DFT-PBEsol run on monoclinic AgPO3 (C2/m) finished: average volume per atom = 10.8 Å3/atom; vs observed: AgPO3 (P21/c): volume 13.11 Å³/atom (diffraction)
r2SCAN+rVV10 run on CdGePBi (I212121) finished: formation enthalpy = 0.08 eV atom⁻¹
r2SCAN+D4 run on orthorhombic In3Ga2P3As2 (Imm2) finished: average volume per atom = 24.2 Å3/atom
vdW-DF3-opt1 run on Mg2ScAu (F-43m) finished: near-Fermi-level density of states (DOS, window half-width ≈ 0.2 eV) = 0.504 states/eV per atom, mean magnitude of the group velocity on the Fermi surface = 3.855 10⁵ m/s
mBEEF run on tetragonal Mo2Ag2Cu (I4mm), +1.6% uniaxial strain parallel to [001] finished: near-Fermi-level density of states (DOS, window half-width ≈ 0.2 eV) = 0.680 states/eV per atom
HSEsol run on NaAlZrO4 (I-4) finished: average volume per atom = 16.1 Å3/atom
DFT-HSE06 run on tetragonal RuCo2Ga3 (P4/mmm) finished: calculated bandgap energy = 0.00 eV
DFT-r2SCAN run on tetragonal Ni4CuAl3 (P4/mmm) finished: phonon-limited in-plane resistivity ρab at 300 K = 6.593 micro-ohm cm, phonon contribution to the c-axis resistivity at 300 K = 7.807 micro-ohm cm, electron-phonon coupling constant λ = 0.221, electron mean free path λ (300 K) = 15.59 nm
DFT-r2SCAN run on orthorhombic In3AlP2Sb2 (Pmm2), in the In3AlP2As2 lattice finished: average nearest-neighbor distance = 2.515 Å, mean distance d_avg of the 4 nearest atoms from the Sb site = 2.650 Å
HSE12 run on tetragonal Mn2PtGe (P4/mmm), -3.6% uniaxial strain parallel to [100] finished: average volume per atom = 15.6 Å3/atom
DFT-PBEsol run on tetragonal Sc2CoAg (P4/mmm), P = 3 GPa finished: near-Fermi-level density of states (DOS, window half-width ≈ 0.2 eV) = 0.721 states/eV per atom, mean magnitude of the group velocity on the Fermi surface = 3.939 10⁵ m/s, electron spin polarization in an energy window around EF = 1.04 %, largest on-site spin moment = 0.476 Bohr magnetons
DFT-HSE06 run on orthorhombic CdZnSe2 (Pmc2_1) finished: unit-cell parameter a = 4.165 Å, b = 7.274 Å, c-axis lattice parameter = 6.852 Å, density = 5.371 g/cm³, average nearest-neighbor distance = 2.517 Å
PET-OMAD-S (machine-learned potential) run on tetragonal ZnGa2SiAs4 (I-42m), biaxially strained by -1% in the (100) plane finished: average volume per atom = 21.8 Å3/atom
DFT-r2SCAN run on hexagonal Mg3ZnO4 (P-6m2), +3% uniaxial strain parallel to [11-20] finished: unit-cell parameter a = 3.452 Å, c-axis lattice parameter = 8.404 Å, density = 3.782 g/cm³, average nearest-neighbor distance = 2.016 Å, shortest O nearest-neighbour distance = 2.015 Å, d_max from O to its first coordination shell = 2.130 Å
DFT-r2SCAN run on rhombohedral CaCrF6 (R-3m), in the SrCrF6 lattice finished: average nearest-neighbor distance = 1.932 Å, mean distance d_avg of the 12 nearest atoms from the Ca site = 2.689 Å
DFT-PBEsol run on tetragonal Cu2InGaTe4 (I-4) finished: calculated lowest direct band-gap energy E_dir = 0.903 eV; vs observed: Cu2InGaTe4 (alloy, I-42d): band gap 1.27 eV (film, optical absorption)
DFT-r2SCAN run on lonsdaleite-type Sn, -1.5% biaxial strain parallel to (0001), zero out-of-plane strain finished: near-Fermi-level density of states (DOS, window half-width ≈ 0.2 eV) = 0.024 states/eV per atom, energy difference ΔE with respect to the unstrained lattice = 5.482 meV per atom, ⟨σ∥⟩ (tension positive) = -1.736 GPa
AM05 run on MgLa4Zn (P4/mmm) finished: calculated bandgap energy = 0.00 eV
DFT-r2SCAN run on monoclinic Sn2MnTe4 (C2/m) finished: formation enthalpy = -0.28 eV atom⁻¹
PET-OMat-S (machine-learned potential) run on GaAl2N2P (Cm) finished: bulk modulus = 134 GPa
DFT-HSE06 run on tetragonal Ta2VNi (P4/mmm) finished: calculated bandgap energy = 0.00 eV
DFT-r2SCAN run on orthorhombic Ti3MoRu4 (Pmmm) finished: density = 9.221 g/cm³, average nearest-neighbor distance = 2.646 Å, unit-cell parameter a = 3.051 Å, b = 4.356 Å, c-axis lattice parameter = 8.726 Å, mean distance d_avg of the 8 nearest atoms from the Mo site = 2.677 Å
HSE06+D3(BJ) run on Tl3Ga3SeS2Te3 (P1) (remark: doubtful) finished: calculated lowest direct band-gap energy E_dir = 1.171 eV
LAK run on TlNaCu2Se2 (P-3m1) (remark: doubtful: it includes the strain energy of another functional's geometry) finished: formation enthalpy = -0.55 eV atom⁻¹